Simulation summary

rhombohedral Rb2ThIrO6 in R3, #146 by DFT-HSE06 => calculated direct gap Eg^dir 2.14 eV
monoclinic BaCaPtAs2 in C2/m, #12 by DFT-r2SCAN => ρ_calc 6.69 g/cm3, decomposition energy (negative if stable) 53 meV atom⁻¹, cohesive energy Ec 4.27 eV per atom, DOS at the Fermi level 0.27 per eV per atom
orthorhombic W2MnB2 in Cmmm, #65 by DFT-r2SCAN => site magnetic moment (max.) 2.69 Bohr magnetons, magnetization 0.00 T, Fermi-level spin polarization magnitude 0.00 %, energy of the lowest non-ferromagnetic order relative to the ferromagnetic state -24 meV per magnetic atom
delafossite EuCuO2, (01-12) facet by DFT-r2SCAN => WF 4.23 eV
orthorhombic Cu4VO4 in Immm, #71 by r²SCAN+U => volume 11.7 Å3/atom
monoclinic CdAlGeAs3 in Pc, #7 by r²SCAN+rVV10 => calculated E_gap 0.59 eV
triclinic B2N2Se in P1, #1 by derived from diffusion Monte Carlo on cohesion (with LDA's fixed nodes) and from the RPA on formation and cohesion (on r²SCAN's orbitals) => cohesive energy missed by the RPA 0.31 eV per atom
ScVGe in P4/nmm by DFT-r2SCAN => ρ_calc 5.48 g/cm3, decomposition energy (negative if stable) 13 meV atom⁻¹, cohesive energy Ec 4.88 eV per atom, DOS at the Fermi level 0.48 per eV per atom
rhombohedral C3H in R-3m, #166 by DFT-HSE06 => calculated E_gap 4.76 eV
rhombohedral Mn3CoNi2 in R32, #155 by DFT-r2SCAN => G 61 GPa, E-modulus 160 GPa
monoclinic ZnSiO3 pyroxene by DFT-r2SCAN => volume 11.1 Å3/atom; vs experimental value: volume = 11.05 Å³/atom (diffraction)
orthorhombic Pt2CuGa in Pmmn, #59 by DFT-r2SCAN => E_form -0.48 eV per atom
monoclinic Ag2CoGe2Te5 in Cm, #8 by DFT-r2SCAN => volume 26.4 Å3/atom
monoclinic SrAuSnF7 in P2/m, #10 by DFT-r2SCAN => net magnetic moment μ 0.00 Bohr magnetons per atom
monoclinic Tl3SrBiTe4 in Cm, #8, (001) facet by r²SCAN+rVV10 => surface energy 0.29 J/m²
monoclinic WNi3Cu2 in C2/m, #12 by DFT-r2SCAN => volume 11.6 Å3/atom